First-principles data

Compound	Space group	System	Method	Result	measured
tetragonal Ru2NiAl2	I4mm	neutral Ni-on-Al antisite (Ni_Al) (14-fold site), simulation box of 25 atoms	HSEsol	density of states within about 0.4 eV of the Fermi level 0.685 states/eV per atom	-
chalcopyrite copper aluminum ditelluride	-	Ir-on-Cu substitution (Ir_Cu), 1 out of 8	HSE06	theoretical widest gap near the Fermi level 0.987 eV; theoretical gap between filled and empty levels 0.000 eV	undoped CuAlTe2 (I-42d): band gap = 2.06 eV
monoclinic Ge4SSe2Te	Pm	two-dimensional structure, layer number N = 1	r2SCAN+rVV10	mean distance to the nearest neighbour 2.511 Å; height between the outermost atoms 2.729 Å; lattice constant a 3.853 Å; lattice constant b 9.044 Å	-
tetragonal PtAgCuAl9	P4mm	Zn-on-Al substitution (Zn_Al) (site 9 of 9), 1 out of 36	PET-MAD-S 1.6 (machine-learned potential)	substitution energy 0.04 eV	-